Computed values

We ran DFT-PBEsol on CaPb4Se3S2 (Cm, #8) (remark: without LO-TO splitting) and found that its highest zone-center phonon is 207 cm-1.

We ran hybrid DFT (HSE06) on SnGe8Si3 (P3m1) and found that its elastic constant C33 is 179.4 GPa, its elastic constant C44 is 44.16 GPa, its Poisson's ratio (Hill average) is 0.205, its Vickers hardness (empirical estimate) is 8.213 GPa, its longitudinal speed of sound in a polycrystal is 5.585 km/s and its transverse speed of sound in a polycrystal is 3.402 km/s.

We ran DFT (LDA) on Cu5Sn (R32) and found that its computed band gap is 0.0 eV. Measurements on Cu5Sn (phase not stated) find a band gap of 0 eV (metallic, no gap).

We ran r2SCAN+rVV10 on La2ZnGa (Pmm2, #25) and found that its volume is 25 Å³/atom.

We ran hybrid DFT (HSE06) on A15 Nb3Sn (-2% uniaxial strain parallel to [111]) and found that its volume is 18 Å³/atom. When unstrained Nb3Sn (Pm-3n) is measured, the volume is 18.64 Å³/atom (diffraction).

We ran PBEsol0 on Mg4CdZnO6 (Pm, #6) and found that its bulk modulus is 105 GPa.

When ScW5 (Cmmm, #65) is calculated with DFT-PBEsol, the bulk modulus is 250 GPa.

We ran SCAN on Si7C (Pmm2, #25) and found that its volume is 17 Å³/atom.

We ran DFT (r2SCAN) on Cd3MgSeTe3 (Pmm2) and found that its volume is 33 Å³/atom.

When SrFe2S4 (I4/m) (on the lattice of BaFe2S4) is calculated with GW (G₀W₀@r2SCAN), the computed band gap is 2.7 eV.

We ran hybrid DFT (HSE06) on Hf4Al2CF (P-3m1, #164) (lattice parameters set to Hf4Al2CN values) and found that its density of states within about 0.2 eV of the Fermi level is 0.246 states/eV per atom.

When RuPd5 (P-62m, #189) is calculated with DFT (LDA), the volume is 14 Å³/atom.

When SnGe7C2 (I-4m2, #119) ((100) in-plane biaxial strain of +1%) is calculated with DFT (LDA) (remark: doubtful), the density of states within about 0.2 eV of the Fermi level is 0.172 states/eV per atom.

We ran DFT (r2SCAN) on KBiSn2O6 (P4mm) and found that its formation energy is -1.7 eV/atom.

When Na2HgSiS4 (I-42m) is calculated with hybrid DFT (HSE06), the volume is 24 Å³/atom.

We ran DFT (r2SCAN) on Sc4AuZn3 (P4/mmm, #123) and found that its volume is 19 Å³/atom.

When Mo2Sn3Pb (Fmm2, #42) is calculated with DFT-PBEsol (remark: without LO-TO splitting), the highest zone-center phonon is 213 cm-1.

When Ga2AlPAs2 (I-4m2) (+1.6% biaxial strain in the (001) plane, other dimensions held) is calculated with GFN1-xTB (tight binding), the energy relative to the unstrained cell is 4.635 meV/atom and the mean in-plane stress, positive in tension is 1.972 GPa.

We ran hybrid DFT (HSE06) on KSrRhF6 (P312, #149) ((11-20) in-plane biaxial strain of +1%) and found that its computed band gap is 4.5 eV.

When KBeSb (P-6m2, #187) is calculated with DFT-PBEsol (remark: without LO-TO splitting), the highest zone-center phonon is 509 cm-1.

We ran HSE12 on clausthalite (PbSe) ((110) in-plane biaxial strain of +2.4%) and found that its computed band gap is 0.8 eV. In experiments on unstrained PbSe (halite, Fm-3m), the band gap is 0.27 eV.

We ran MACE-MPA-0 (machine-learned potential) on NiW3B4 (Cm, #8) ([100], [010] shear strain component = +1.8%) and found that its lowest optical phonon at the zone centre (negative if imaginary) is 80.83 cm⁻¹.

When B1 HfC ((111) in-plane biaxial strain of +3%) is calculated with LDA+SOC, the density of states within about 0.2 eV of the Fermi level is 0.152 states/eV per atom and the mean Fermi velocity is 5.384 10⁵ m/s.

When Mg3ZnO4 (P3m1, #156) is calculated with DFT-PBEsol, the volume is 12 Å³/atom.